With DFT-PBEsol, we obtain for ordered CsCl0.2Br0.8 in I4/m, no. 87 a modulus of rigidity (Hill average) of 5.88 GPa, an aggregate Young's modulus Y (VRH) of 15.31 GPa, a c11 of 27.17 GPa, a c12 of 7.77 GPa and a c13 of 4.02 GPa.
Calculations on H5As2PO10 in P-1, no. 2 with MACE-MPA-0+D3(BJ) (machine-learned potential) yield a modulus of rigidity (Hill average) of 18.63 GPa, an aggregate Young's modulus Y (VRH) of 46.22 GPa, a max. Γ phonon freq. (computed cell) of 3270 1/cm, a formation energy referenced to the P-1 phases of H5As3O10 and H5P3O10 of 53.05 meV atom⁻¹ and a Poisson's ratio (Hill) of 0.240.
Calculations on chalcopyrite copper indium diselenide with DFT-PBE yield a modulus of rigidity (Hill average) of 21.67 GPa, an aggregate Young's modulus Y (VRH) of 57.26 GPa, a c11 of 70.50 GPa, a c12 of 44.62 GPa, a c13 of 44.75 GPa and a c33 of 71.27 GPa. When CuInSe2 (I-42d) is measured, the shear modulus is 21.81 GPa (polycrystal, 295 K, from pulse-echo speeds of sound) and the Young's modulus is 58.94 GPa (polycrystal, 295 K, from pulse-echo speeds of sound).
With MACE-MPA-0 (machine-learned potential), we obtain for Ge5Si7 in R3, no. 146 a modulus of rigidity (Hill average) of 47.88 GPa, an aggregate Young's modulus Y (VRH) of 120.4 GPa, a c11 of 147.6 GPa, a c12 of 55.75 GPa, a c13 of 39.60 GPa and a c33 of 181.1 GPa.
With MACE-MPA-0+D3(BJ) (machine-learned potential), we obtain for YNbO4 in P2/c a modulus of rigidity (Hill average) of 62.79 GPa, an aggregate Young's modulus Y (VRH) of 165.4 GPa, a Poisson's ratio (Hill) of 0.318, a polycrystalline longitudinal sound velocity of 6.561 km s⁻¹, a shear sound speed (polycrystalline) of 3.392 km s⁻¹ and an elastic Debye temperature θ_D of 487.6 K.
With DFT-PBEsol, we obtain for MgGeO3 in C2/m a modulus of rigidity (Hill average) of 39.70 GPa and an aggregate Young's modulus Y (VRH) of 109.1 GPa.
Calculations on L12 In3Y with PET-MAD-S 1.6 (machine-learned potential) yield a modulus of rigidity (Hill average) of 26.77 GPa, an aggregate Young's modulus Y (VRH) of 68.82 GPa, a c11 of 81.30 GPa, a c12 of 39.47 GPa, a c44 of 31.58 GPa and a Poisson's ratio (Hill) of 0.285.
With DFT-PBEsol, we obtain for SiGeN2O in P21, no. 4 a modulus of rigidity (Hill average) of 74.50 GPa, an aggregate Young's modulus Y (VRH) of 177.0 GPa and a formation energy referenced to the Cmc21 phases of Si2N2O and Ge2N2O of 2.530 meV atom⁻¹.
With PET-OMAD-S (machine-learned potential), we obtain for diamond cubic Si in Fd-3m a modulus of rigidity (Hill average) of 50.73 GPa, an aggregate Young's modulus Y (VRH) of 127.6 GPa, a c11 of 137.4 GPa, a c12 of 63.01 GPa, a c44 of 62.44 GPa and a Poisson's ratio (Hill) of 0.258. Experimentally, Si (Fd-3m) has a shear modulus of 65 GPa (single crystal, approximate), a Young's modulus of 161 GPa (polycrystal, approximate value), a C11 of 165 GPa (293 K), a C12 of 63.9 GPa (cubic, single crystal, 298 K), a C44 of 79.6 GPa (diamond, single crystal, pure) and a Poisson's ratio of 0.23 (substrate).
With RPBE, we obtain for zinc-blende InSb in F-43m (remark: doubtful: the k-mesh, or the interpolation on it, may be too coarse) a modulus of rigidity (Hill average) of 14.61 GPa, an aggregate Young's modulus Y (VRH) of 38.40 GPa, a c11 of 48.83 GPa, a c12 of 27.30 GPa, a c44 of 17.91 GPa and a Poisson's ratio (Hill) of 0.314. Measurements on InSb (F-43m) find a shear modulus of 23 GPa (isotropic average), a Young's modulus of 61.9 GPa (zincblende, isotropic polycrystal average), a C11 of 64.7 GPa (single crystal, 298 K), a C12 of 36.49 GPa (single crystal, 298 K), a C44 of 30.27 GPa (zinc blende, 300 K) and a Poisson's ratio of 0.27 (sphalerite).
With SevenNet-l3i5+D3(BJ) (machine-learned potential), we obtain for SiGeO4 in Cmmm a modulus of rigidity (Hill average) of 157.2 GPa and an aggregate Young's modulus Y (VRH) of 392.1 GPa.
With PET-OMat-S (machine-learned potential), we obtain for Sc2InAlN4 in R-3m a modulus of rigidity (Hill average) of 108.7 GPa, an aggregate Young's modulus Y (VRH) of 275.0 GPa, a c11 of 370.2 GPa, a c12 of 130.1 GPa, a c13 of 88.48 GPa and a c33 of 401.1 GPa.
With EAM (force field), we obtain for Fe2CoNi in P4/mmm a modulus of rigidity (Hill average) of 46.41 GPa, an aggregate Young's modulus Y (VRH) of 125.4 GPa, a c11 of 252.0 GPa, a c12 of 39.62 GPa, a c13 of 128.3 GPa and a c33 of 167.2 GPa.
With PET-OMat-S (machine-learned potential), we obtain for the vanadium tantalum carbide VTaC2 in P4/mmm, no. 123 a modulus of rigidity (Hill average) of 190.3 GPa, an aggregate Young's modulus Y (VRH) of 471.1 GPa, a c11 of 551.3 GPa, a c12 of 208.9 GPa, a c13 of 136.1 GPa and a c33 of 630.3 GPa.
With Stillinger-Weber (force field), we obtain for HgZn2SeTe2 in Imm2 a modulus of rigidity (Hill average) of 20.18 GPa and an aggregate Young's modulus Y (VRH) of 53.85 GPa.
Calculations on the yttrium scandium tantalum oxide YScTa2O8 in P2, no. 3 with DFT-PBEsol yield a modulus of rigidity (Hill average) of 49.87 GPa, an aggregate Young's modulus Y (VRH) of 133.0 GPa, a max. Γ phonon freq. (computed cell) of 810.3 1/cm, a Poisson's ratio (Hill) of 0.334, a polycrystalline longitudinal sound velocity of 5.286 km s⁻¹ and a shear sound speed (polycrystalline) of 2.641 km s⁻¹.
With PET-MAD-S 1.6 (machine-learned potential), we obtain for In2CS in P3m1, no. 156 a modulus of rigidity (Hill average) of 31.56 GPa, an aggregate Young's modulus Y (VRH) of 82.54 GPa, a c11 of 142.4 GPa, a c12 of 51.90 GPa, a c13 of 34.01 GPa and a c33 of 123.2 GPa.
With DFT-PBEsol, we obtain for Al6AsP2Sb3 in Pmm2 a modulus of rigidity (Hill average) of 34.90 GPa, an aggregate Young's modulus Y (VRH) of 88.78 GPa, a max. Γ phonon freq. (computed cell) of 410.2 1/cm, a formation energy referenced to the Pmm2 phases of Al2AsSb and Al2PSb of 1.495 meV atom⁻¹, a Poisson's ratio (Hill) of 0.272 and a Vickers hardness (empirical model) of 5.269 GPa.
With PBE+D3(BJ), we obtain for Y2GeI2 in C2/m, no. 12 a modulus of rigidity (Hill average) of 16.86 GPa, an aggregate Young's modulus Y (VRH) of 41.77 GPa and a Poisson's ratio (Hill) of 0.239.
Calculations on Ni2Ti2GeSi in Pmn21, no. 31 with SevenNet-l3i5 (machine-learned potential) yield a modulus of rigidity (Hill average) of 60.64 GPa and an aggregate Young's modulus Y (VRH) of 161.7 GPa.
With PET-OMat-S+D3(BJ) (machine-learned potential), we obtain for MoCrO5S in Pm a modulus of rigidity (Hill average) of 10.13 GPa, an aggregate Young's modulus Y (VRH) of 25.86 GPa and a Poisson's ratio (Hill) of 0.277.
With PET-MAD-S 1.6 (machine-learned potential), we obtain for the cesium palladium platinum sulfide Cs2Pd2PtS4 in Fmmm, no. 69 a modulus of rigidity (Hill average) of 10.38 GPa, an aggregate Young's modulus Y (VRH) of 27.39 GPa, a max. Γ phonon freq. (computed cell) of 361.5 1/cm, a formation energy referenced to the Fmmm phases of Cs2Pt3S4 and Cs2Pd3S4 of -2.954 meV atom⁻¹, a Poisson's ratio (Hill) of 0.320 and a polycrystalline longitudinal sound velocity of 2.683 km s⁻¹.
Calculations on the Sc-Ta-Pd-Sn compound ScTaPd2Sn2 in R3m, no. 160 with MACE-MPA-0 (machine-learned potential) yield a modulus of rigidity (Hill average) of 39.37 GPa, an aggregate Young's modulus Y (VRH) of 106.5 GPa, a c11 of 179.7 GPa, a c12 of 93.76 GPa, a c13 of 92.42 GPa and a c33 of 165.1 GPa.
Calculations on PdPtSe2S2 in P-1 with MACE-MPA-0 (machine-learned potential) (remark: doubtful: it relaxed to a cell whose proportions differ from the given one's by over 8%) yield a modulus of rigidity (Hill average) of 15.95 GPa, an aggregate Young's modulus Y (VRH) of 39.50 GPa, a max. Γ phonon freq. (computed cell) of 342.8 1/cm, a formation energy referenced to the P21/c phases of PdSeS and PtSeS of -2.626 meV atom⁻¹, a Poisson's ratio (Hill) of 0.238 and a polycrystalline longitudinal sound velocity of 2.811 km s⁻¹.